Relaxed structures from a DFT study of Ru on C's site in SiC (F-43m)

They can include metastable forms and reference structures, such as a clean host or a free molecule. Learned potentials proposed many of the starting structures, and made any amorphous part.

A periodic cell (C35RuSi36, charge -1, atomic moments summing to 0.3 μB), relaxed in r2SCAN with forces of up to 0.35 eV/Å left:
72
Lattice="0 -4.3567 8.7134 8.7134 0 4.3567 -4.3567 8.7134 0" pbc="T T T"
Ru 1.075 1.205 1.098
C -1.149 3.328 1.074
Si -2.209 4.388 2.191
Si 0.021 6.501 2.18
Si 2.299 -0.125 2.296
Si -0.213 2.377 2.393
C 1.086 -1.137 3.318
C -1.15 1.073 3.334
C 3.324 1.087 3.313
C 1.111 3.321 3.319
C -1.091 5.445 3.281
C 3.266 5.44 3.263
C 1.093 7.606 3.264
Si -0.002 -0.003 4.361
Si 4.393 -0.008 4.376
Si 2.19 2.184 4.35
Si 6.533 2.181 4.354
Si -0.01 4.369 4.385
Si 4.355 4.358 4.351
Si -2.175 6.514 4.389
Si 2.166 6.505 4.351
C 3.282 -1.091 5.444
C 1.092 1.107 5.424
C 3.277 3.27 5.446
C 1.097 5.445 5.444
C 5.426 5.465 5.449
C 3.219 7.578 5.446
C 5.469 1.09 5.464
C -1.094 3.268 5.453
C -3.271 5.426 5.468
Si -0.008 -2.183 6.534
Si 2.191 0.027 6.501
Si 6.547 -0.004 6.543
Si -0.004 2.184 6.534
Si 4.364 2.19 6.538
Si -2.184 4.341 6.55
Si 2.186 4.352 6.538
Si 0.031 6.542 6.52
Si 4.345 6.544 6.541
C 5.452 -1.089 7.62
C 1.078 -1.039 7.561
C -1.09 1.09 7.619
C 3.277 1.092 7.612
C -3.277 3.215 7.585
C 1.095 3.258 7.619
C 5.435 3.276 7.634
C -1.032 5.424 7.559
C 3.263 5.444 7.63
Si 2.378 -2.003 8.515
Si 6.534 -2.172 8.707
Si 0 0.002 8.705
Si 4.385 0.017 8.697
Si -2.184 2.177 8.711
Si 2.183 2.171 8.7
Si 6.514 2.195 8.741
Si -0.005 4.342 8.701
Si 4.343 4.353 8.718
C 5.427 -3.274 9.781
C 7.619 -1.092 9.805
C 3.331 -1.045 9.812
C 1.106 1.064 9.797
C 5.442 1.094 9.806
C -1.044 3.21 9.8
C 3.256 3.255 9.799
Si 4.364 -2.182 10.89
Si 2.191 -0.01 10.888
Si 6.535 -0.001 10.895
Si 4.347 2.151 10.874
Si 2.148 4.345 10.863
C 7.569 -3.271 11.932
C 5.445 -1.088 11.981
Si 4.235 4.232 12.954
